{"compound": "rhombohedral ordered PbGe0.5Si3.5", "space_group": "R3m, #160", "method": "PET-OMAD-S (machine-learned potential)", "heat of formation [eV atom⁻¹]": 0.27}
{"compound": "monoclinic Cu2In2SO3", "space_group": "Cm, #8", "method": "r2SCAN", "unit-cell parameter a [Å]": 11.68, "unit cell dimension b [Å]": 3.445, "length of lattice vector c [Å]": 5.833, "cell angle beta (conventional cell) [deg]": 90.83}
{"compound": "monoclinic ordered Cd2Ta0.5Nb0.5N3", "space_group": "C2, #5", "method": "PET-OMat-S (machine-learned potential)", "B_0 [GPa]": 117}
{"compound": "tetragonal NiPt5Fe2", "space_group": "I4/mmm, #139", "system": "biaxial ε_∥ = -2.4%, (001) plane", "method": "r2SCAN", "average volume per atom [Å³/atom]": 13.9}
{"compound": "monoclinic Mg2Cd2Hg2TeS5", "space_group": "C2, #5", "system": "-1.5% uniaxial deformation along [010]", "method": "r2SCAN", "average volume per atom [Å³/atom]": 26.1}
{"compound": "cubic CrSn4", "space_group": "Im-3m, #229", "system": "in the CrAl4 lattice", "method": "HISS", "magnetization M [Bohr magnetons per atom]": 0.49}
{"compound": "ZrAgZn", "space_group": "P-6m2", "method": "r2SCAN", "average volume per atom [Å³/atom]": 17.7}
{"compound": "hexagonal SrPt3Ga2", "space_group": "P6/mmm, #191", "method": "SCAN", "near-Fermi-level density of states (DOS, window half-width ≈ 0.2 eV) [states/eV per atom]": 0.248}
{"compound": "tetragonal CuAuZnGeSe4", "space_group": "I-4, #82", "method": "PBEsol", "average volume per atom [Å³/atom]": 22.7}
{"compound": "orthorhombic TaNbCN", "space_group": "Imm2, #44", "method": "rMS-RPBEl", "average volume per atom [Å³/atom]": 11.1}
{"compound": "monoclinic KHTe", "space_group": "P21/m, #11", "method": "r2SCAN", "remark": "without LO-TO splitting", "highest phonon wavenumber at q = 0 (without LO–TO splitting) [cm^-1]": 2094}
{"compound": "corundum-type V2O3", "space_group": "R-3c, #167", "system": "biaxial ε_∥ = -3.6%, (10-10) plane", "method": "PBEsol+SOC", "calculated electronic band gap [eV]": 0.00, "expt.": "unstrained V2O3 (monoclinic, antiferromagnetic insulator, C2/c): band gap 0.75 eV (single crystal, optical conductivity)"}
{"compound": "hexagonal TaCuSn", "space_group": "P63/mmc, #194", "method": "r2SCAN", "heat of formation [eV atom⁻¹]": 0.16}
{"compound": "monoclinic IrSnTe4", "space_group": "C2/m, #12", "method": "r2SCAN+SOC", "near-Fermi-level density of states (DOS, window half-width ≈ 0.2 eV) [states/eV per atom]": 0.394}
{"compound": "rhombohedral CaCdO2", "space_group": "R-3m, #166", "method": "WC", "calculated lowest direct bandgap [eV]": 2.326, "expt.": "Cd0.5Ca0.5O (alloy, Fm-3m): optical gap 2.83 eV"}
{"compound": "monoclinic AuPS2", "space_group": "Cm, #8", "method": "MGGAC", "calculated lowest direct bandgap [eV]": 1.090}
{"compound": "CsMgAgO2", "space_group": "Cmme", "method": "r2SCAN", "remark": "without LO-TO splitting", "highest phonon wavenumber at q = 0 (without LO–TO splitting) [cm^-1]": 555}
{"compound": "D022 TiAl3", "space_group": "I4/mmm, #139", "method": "PBEsol", "average volume per atom [Å³/atom]": 15.6}
{"compound": "monoclinic Ti2TaAl3", "space_group": "P2/m, #10", "method": "TM", "near-Fermi-level density of states (DOS, window half-width ≈ 0.4 eV) [states/eV per atom]": 0.686}
{"compound": "Mg4AuCu", "space_group": "I422", "method": "HSE06", "average volume per atom [Å³/atom]": 19.2}
{"compound": "orthorhombic CGe2Si2", "space_group": "Imm2, #44", "method": "LDA", "near-Fermi-level density of states (DOS, window half-width ≈ 0.2 eV) [states/eV per atom]": 0.070}
{"compound": "tetragonal Ta2NbSn2", "space_group": "P4/mbm, #127", "method": "LDA", "near-Fermi-level density of states (DOS, window half-width ≈ 0.2 eV) [states/eV per atom]": 0.636}
{"compound": "rhombohedral Ga2Al3PN4", "space_group": "R3m, #160", "method": "SevenNet-0 (machine-learned potential)", "heat of formation [eV atom⁻¹]": -0.75}
{"compound": "orthorhombic ordered Ba0.75Ca0.25Se", "space_group": "Cmmm, #65", "method": "PBEsol", "heat of formation [eV atom⁻¹]": -2.01}